{"formula": "Si7Ge4Sn3", "sg": "Cm, #8", "case": "(010) in-plane biaxial strain of +1.2%", "xc": "DFT (PBE)", "unit cell dimension a [Å]": 18.11, "lattice constant b [Å]": 4.073, "lattice parameter c [Å]": 10.16, "mass per unit volume [g/cm^3]": 4.040, "average nearest-neighbor distance [Å]": 2.465, "minimum first-shell coordination distance d_min of Sn [Å]": 2.584}
{"formula": "HfAu2", "sg": "I4/mmm", "case": "at 2 GPa", "xc": "DFT (PBEsol)", "unit cell dimension a [Å]": 3.505, "lattice parameter c [Å]": 8.630, "mass per unit volume [g/cm^3]": 17.93, "average nearest-neighbor distance [Å]": 2.860, "minimum first-shell coordination distance d_min of Hf [Å]": 2.867, "d_max from Hf to its first coordination shell [Å]": 2.870, "experimental value": "HfAu2 (MoSi2 type, I4/mmm) at ambient pressure: a = 3.52 Å"}
{"formula": "PdSeS", "sg": "Pca21, #29", "case": "(001) in-plane biaxial strain of -1%", "xc": "rev-vdW-DF2", "unit cell dimension a [Å]": 5.721, "lattice constant b [Å]": 5.628, "lattice parameter c [Å]": 7.568, "mass per unit volume [g/cm^3]": 5.927, "average nearest-neighbor distance [Å]": 2.295, "minimum first-shell coordination distance d_min of Se [Å]": 2.272}
{"formula": "Zr2WMoS8", "sg": "Pm, #6", "xc": "PBE+D3(BJ)", "unit cell dimension a [Å]": 5.859, "lattice constant b [Å]": 3.305, "lattice parameter c [Å]": 11.93, "mass per unit volume [g/cm^3]": 5.247, "average nearest-neighbor distance [Å]": 2.444, "conventional unit-cell parameter β [°]": 100.0}
{"formula": "iron(II) iodide", "sg": "P-3m1, #164", "xc": "rev-vdW-DF2", "unit cell dimension a [Å]": 3.959, "lattice parameter c [Å]": 6.626, "mass per unit volume [g/cm^3]": 5.717, "average nearest-neighbor distance [Å]": 2.801, "minimum first-shell coordination distance d_min of Fe [Å]": 2.801, "d_max from Fe to its first coordination shell [Å]": 2.801, "experimental value": "a = 4.04, c = 6.75 Å (CdI2 type), density = 5315 kg/m³ (hexagonal, 298 K)"}
{"formula": "PtNiCu3", "sg": "R3m, #160", "xc": "DFT (PBEsol)", "unit cell dimension a [Å]": 2.609, "lattice parameter c [Å]": 30.85, "mass per unit volume [g/cm^3]": 12.17, "average nearest-neighbor distance [Å]": 2.507, "minimum first-shell coordination distance d_min of Pt [Å]": 2.609, "d_max from Pt to its first coordination shell [Å]": 2.656}
{"formula": "HfZrTi2O8", "sg": "C222", "xc": "DFT (PBEsol)", "unit cell dimension a [Å]": 5.490, "lattice constant b [Å]": 10.10, "lattice parameter c [Å]": 5.490, "mass per unit volume [g/cm^3]": 5.385, "average nearest-neighbor distance [Å]": 1.977}
{"formula": "InGaSeTe", "sg": "Cm, #8", "xc": "DFT (PBEsol)", "unit cell dimension a [Å]": 17.75, "lattice constant b [Å]": 4.145, "lattice parameter c [Å]": 8.208, "mass per unit volume [g/cm^3]": 6.633, "average nearest-neighbor distance [Å]": 2.809, "conventional unit-cell parameter β [°]": 103.4}
{"formula": "CdPbSTe", "sg": "R3m", "xc": "DFT (PBEsol)", "unit cell dimension a [Å]": 4.198, "lattice parameter c [Å]": 20.57, "mass per unit volume [g/cm^3]": 7.606, "average nearest-neighbor distance [Å]": 2.877}
{"formula": "Pb3Se2Te", "sg": "P-3m1", "case": "+0.75% biaxial strain in the (0001) plane", "xc": "DFT (PBEsol)", "unit cell dimension a [Å]": 4.423, "lattice parameter c [Å]": 10.67, "mass per unit volume [g/cm^3]": 8.330, "average nearest-neighbor distance [Å]": 3.090, "minimum first-shell coordination distance d_min of Se [Å]": 3.066, "d_max from Se to its first coordination shell [Å]": 3.071}
{"formula": "TlFeInO3", "sg": "Pnma, #62", "xc": "PBE+U", "unit cell dimension a [Å]": 12.27, "lattice constant b [Å]": 3.934, "lattice parameter c [Å]": 8.821}
{"formula": "In5GaAs6", "sg": "Pm, #6", "xc": "DFT (PBE)", "unit cell dimension a [Å]": 7.497, "lattice constant b [Å]": 4.322, "lattice parameter c [Å]": 10.60, "mass per unit volume [g/cm^3]": 5.287, "average nearest-neighbor distance [Å]": 2.615, "conventional unit-cell parameter β [°]": 90.04}
{"formula": "CaFeReO6", "sg": "Pc, #7", "xc": "PBE+U", "unit cell dimension a [Å]": 5.353, "lattice constant b [Å]": 5.484, "lattice parameter c [Å]": 9.327, "conventional unit-cell parameter β [°]": 125.0}
{"formula": "ScMo2Cr", "sg": "P2/m, #10", "case": "(100) in-plane biaxial strain of -2%", "xc": "DFT (PBEsol)", "unit cell dimension a [Å]": 2.816, "lattice constant b [Å]": 4.222, "lattice parameter c [Å]": 5.110, "mass per unit volume [g/cm^3]": 8.014, "average nearest-neighbor distance [Å]": 2.602, "minimum first-shell coordination distance d_min of Cr [Å]": 2.578}
{"formula": "RuCoSi4", "sg": "P4/mmm, #123", "case": "under 16 GPa", "xc": "DFT (PBE)", "unit cell dimension a [Å]": 3.630, "lattice parameter c [Å]": 5.867, "mass per unit volume [g/cm^3]": 5.851, "average nearest-neighbor distance [Å]": 2.278, "minimum first-shell coordination distance d_min of Ru [Å]": 2.423, "d_max from Ru to its first coordination shell [Å]": 2.423}
{"formula": "Pb2STe", "sg": "C2/m", "case": "-1.5% uniaxial strain along [001]", "xc": "DFT (PBEsol)", "unit cell dimension a [Å]": 7.564, "lattice constant b [Å]": 13.28, "lattice parameter c [Å]": 7.432, "mass per unit volume [g/cm^3]": 8.138, "average nearest-neighbor distance [Å]": 2.971, "minimum first-shell coordination distance d_min of S [Å]": 2.886}
{"formula": "K5SnAs3", "sg": "P21/c, #14", "case": "(001) in-plane biaxial strain of +1%", "xc": "DFT (PBEsol)", "unit cell dimension a [Å]": 9.299, "lattice constant b [Å]": 8.340, "lattice parameter c [Å]": 17.67, "mass per unit volume [g/cm^3]": 3.071, "average nearest-neighbor distance [Å]": 3.026, "minimum first-shell coordination distance d_min of As [Å]": 2.636, "experimental value": "K5SnAs3 (P21/c): a = 9.219 Å (single crystal, 293 K, single-crystal X-ray diffraction, on the paper's own axes)"}
{"formula": "TiMo3S4Se4", "sg": "Pmm2, #25", "case": "(010) in-plane biaxial strain of +1%", "xc": "r2SCAN+rVV10", "unit cell dimension a [Å]": 3.295, "lattice constant b [Å]": 12.61, "lattice parameter c [Å]": 5.742, "mass per unit volume [g/cm^3]": 5.428, "average nearest-neighbor distance [Å]": 2.476, "minimum first-shell coordination distance d_min of Mo [Å]": 2.435}
{"formula": "gray antimony (Sb)", "case": "under 6 GPa", "xc": "DFT (PBEsol)", "unit cell dimension a [Å]": 4.214, "lattice parameter c [Å]": 10.46, "mass per unit volume [g/cm^3]": 7.536, "average nearest-neighbor distance [Å]": 2.908, "minimum first-shell coordination distance d_min of Sb [Å]": 2.908, "d_max from Sb to its first coordination shell [Å]": 2.908, "experimental value": "Sb (antimony, A7 (arsenic type), R-3m) at ambient pressure: density = 6.7 g/cm³; Sb (trigonal, R-3m) at ambient pressure: a = 4.307, c = 11.273 Å"}
{"formula": "CsScV2O7", "sg": "Pmc21, #26", "xc": "PBE+U", "unit cell dimension a [Å]": 10.75, "lattice constant b [Å]": 5.087, "lattice parameter c [Å]": 5.338}
{"formula": "K2AgBiI6", "sg": "Fm-3m, #225", "xc": "DFT (PBEsol)", "unit cell dimension a [Å]": 11.88, "mass per unit volume [g/cm^3]": 4.580, "average nearest-neighbor distance [Å]": 3.176}
{"formula": "Hf2Ti3SiCN3", "sg": "Imm2, #44", "case": "under 1.5 GPa", "xc": "DFT (PBEsol)", "unit cell dimension a [Å]": 3.128, "lattice constant b [Å]": 4.413, "lattice parameter c [Å]": 18.03, "mass per unit volume [g/cm^3]": 7.775, "average nearest-neighbor distance [Å]": 2.137, "minimum first-shell coordination distance d_min of C [Å]": 2.093}
{"formula": "scandium niobate", "sg": "P-4m2, #115", "case": "under 6 GPa", "xc": "DFT (PBE)", "unit cell dimension a [Å]": 3.488, "lattice parameter c [Å]": 5.168, "mass per unit volume [g/cm^3]": 5.330, "average nearest-neighbor distance [Å]": 2.009, "minimum first-shell coordination distance d_min of Nb [Å]": 1.972, "d_max from Nb to its first coordination shell [Å]": 1.972}
{"formula": "Ti2PBr", "sg": "P-6m2, #187", "case": "(0001) in-plane biaxial strain of +1%", "xc": "DFT (PBE)", "unit cell dimension a [Å]": 3.382, "lattice parameter c [Å]": 7.008, "mass per unit volume [g/cm^3]": 4.944, "average nearest-neighbor distance [Å]": 2.551, "minimum first-shell coordination distance d_min of P [Å]": 2.472, "d_max from P to its first coordination shell [Å]": 2.472}